Calculated properties

In4PbBi3 (I4/mcm), (100) surface by r²SCAN+rVV10 => work function 4.01 eV
GdMgPt (10-10) (P-62m, #189) by r2SCAN => work function 3.06 eV
ThMgAu2 (111) (Fm-3m, #225) by r2SCAN => work function 3.68 eV
TaRuPd2 (I4/mmm), (001) surface by r2SCAN => work function 4.27 eV
CaNi4B (10-11) (P6/mmm, #191), without spin polarization by r2SCAN => work function 3.59 eV
ZrBi2 (100) (Pnnm, #58) by r2SCAN => work function 4.24 eV
Ni3Si4 (10-11) (R-3m, #166), without spin polarization by r2SCAN => work function 4.86 eV
ScC (210) (Pnma, #62) by r2SCAN => work function 3.47 eV
Sc2C (P-3m1), (10-13) surface by r²SCAN+rVV10 => work function 3.06 eV
CeB6 (111) (Pm-3m, #221) by r2SCAN => work function 3.96 eV [measured: work function 2.71 eV (single crystal, (111) face, thermionic emission)]
Ta3Ge2 (P4/mbm), (221) surface by r2SCAN => work function 4.30 eV
Sc4HfN5 (010) (Immm, #71) by PBEsol => work function 2.60 eV
CuTeSe (201) (P2_13, #198) by r²SCAN+rVV10 => work function 5.12 eV
HfAl (210) (Pnma, #62) by r2SCAN => work function 4.23 eV
Rh2HfGa (I4/mmm), (101) surface by r2SCAN => work function 4.58 eV
Ba3TlN (100) (C2/m, #12) by r2SCAN => work function 2.52 eV
Y2Cu2Zn (013) (Immm, #71) by r²SCAN+rVV10 => work function 3.44 eV
Y3HfN4 (201) (Cmmm, #65) by r2SCAN => work function 1.74 eV
CaNi2Al5 (011) (Immm, #71), without spin polarization by r2SCAN => work function 3.57 eV
HfNi2Si3 (114) (I4/mmm, #139), without spin polarization by r2SCAN => work function 4.46 eV
Au7Hg (110) (Fm-3m, #225) by r²SCAN+rVV10 => work function 4.94 eV
FeRh5Al4 (105) (P4/mmm, #123) by r2SCAN => work function 4.87 eV
RhPt3Si8 (111) (Pm-3m, #221) by r2SCAN => work function 4.68 eV
Y6Cu2Ag (Immm), (110) surface by r²SCAN+rVV10 => work function 3.36 eV